1. rutile SnO2, +0.8% uniaxial strain along [001]: PBE calculated energy band gap 1.0 eV; vs experimental value: unstrained SnO2 (P42/mnm): band gap = 3.5 eV (approximate)
2. Pt [#225], at 16 GPa: PBE calculated energy band gap 0.0 eV; vs experimental value: Pt (Fm-3m) at ambient pressure: band gap = 0 eV (a metal, no gap)
3. Hf2TiNb3N6 [#156], +1.5% uniaxial strain along [11-20]: LDA calculated energy band gap 0.0 eV
4. GaBNP [#160], on the lattice of AlBNP: PBE+D3(BJ) calculated energy band gap 0.9 eV
5. WSe3 [P6/mmm], at 8 GPa: PBEsol calculated energy band gap 0.0 eV
6. orthorhombic BaCl2 [#62], +1.5% biaxial strain in the (100) plane, other dimensions held: HSE06@PBE calculated energy band gap 6.4 eV
7. Li6MgF8 [Fm-3m], +2% biaxial strain in the (110) plane: HSE06@PBE calculated energy band gap 10.5 eV
8. VWN2 [Amm2]: vdW-DF-cx calculated energy band gap 0.0 eV
9. HfTi2 [#12], +2.4% uniaxial strain along [001]: PBE calculated energy band gap 0.0 eV
10. ordered Mg0.75Zn0.25S [#12], -1.2% biaxial strain in the (010) plane: HSE06@PBE calculated energy band gap 2.7 eV
11. ordered Si0.5Ge0.375Sn0.125 [#25]: HSEsol calculated energy band gap 0.5 eV
12. cubic LaAlO3, -2.25% biaxial strain in the (001) plane, other dimensions held: GW (G0W0@PBE) calculated energy band gap 4.5 eV; vs experimental value: unstrained LaAlO3 (perovskite): band gap = 5.6 eV (d-state bandgap)